crystal	symmetry	case	method	result	observed
beta-SnSe	Cmcm	-	rev-vdW-DF2	a-axis length 4.265 angstrom; lattice parameter b 11.75 angstrom; c-axis length 4.274 angstrom; mass density 6.129 g/cm³; ⟨dNN⟩ 2.741 angstrom	SnSe (orthorhombic distorted rock salt, Pnma): density = 6.18 g/cm³ (300 K)
InPbS2	P4/mmm	-	PBEsol	a-axis length 4.067 angstrom; c-axis length 5.771 angstrom; mass density 6.719 g/cm³; ⟨dNN⟩ 2.876 angstrom	-
HfO4V	#7	-	PBEsol	a-axis length 4.884 angstrom; lattice parameter b 4.852 angstrom; c-axis length 5.286 angstrom; mass density 7.830 g/cm³; ⟨dNN⟩ 1.897 angstrom; lattice parameter β (conventional cell) 96.49 °	-
CoMo2NiSi2	#166	-	PBEsol	a-axis length 3.976 angstrom; c-axis length 18.74 angstrom; mass density 7.104 g/cm³; ⟨dNN⟩ 2.375 angstrom; smallest first-neighbour distance of nickel 2.367 angstrom; longest Ni–X distance (X = first-shell neighbor) 2.412 angstrom	-
O4VW	#65	+0.5% (010) biaxial strain	PBE	a-axis length 6.678 angstrom; lattice parameter b 6.840 angstrom; c-axis length 2.876 angstrom; mass density 7.553 g/cm³; ⟨dNN⟩ 1.971 angstrom; smallest first-neighbour distance of oxygen 1.948 angstrom	-
Na9Sn4	#63	-	r2SCAN	a-axis length 5.388 angstrom; lattice parameter b 9.343 angstrom; c-axis length 28.88 angstrom; mass density 3.115 g/cm³; ⟨dNN⟩ 3.120 angstrom; smallest first-neighbour distance of sodium 3.140 angstrom	a = 5.42, b = 9.39, c = 29.62 Å (diffraction, on the paper's own axes)
C6Ta4VW	#156	-	PBE	a-axis length 3.128 angstrom; c-axis length 15.20 angstrom; mass density 13.28 g/cm³; ⟨dNN⟩ 2.194 angstrom; smallest first-neighbour distance of vanadium 2.143 angstrom; longest V–X distance (X = first-shell neighbor) 2.160 angstrom	-
Mg2Zn3O5	I-4m2	-1.5% uniaxial strain along [001]	PBEsol	a-axis length 3.258 angstrom; c-axis length 22.31 angstrom; mass density 4.555 g/cm³; ⟨dNN⟩ 1.971 angstrom; smallest first-neighbour distance of zinc 1.974 angstrom; longest Zn–X distance (X = first-shell neighbor) 1.977 angstrom	-